First-principles data

At the SCAN level, SnMg (Fm$\bar{3}$m) shows a volume of 26 Å³/atom.
According to r²SCAN, TiTaRe$_{2}$ (Pmmm) has a density of states within about 0.2 eV of the Fermi level of 0.452 states/eV per atom and a mean Fermi velocity of 6.427 10⁵ m/s.
According to PBE, rutile TiO$_{2}$ has an elastic constant C33 of 471.4 GPa, an elastic constant C44 of 114.8 GPa and a Poisson's ratio (Hill average) of 0.276. In experiments on it, the C33 is 480 GPa, the C44 is 125 GPa (rutile, single crystal, 293 K) and the Poisson's ratio is 0.29 (rutile).
According to GFN1-xTB (tight binding), SnSi5 (P3m1) (+2.4% shear strain between [0001] and [11-20]) has an energy relative to the unstrained cell of 1.290 meV/atom and a shear stress of 0.738 GPa.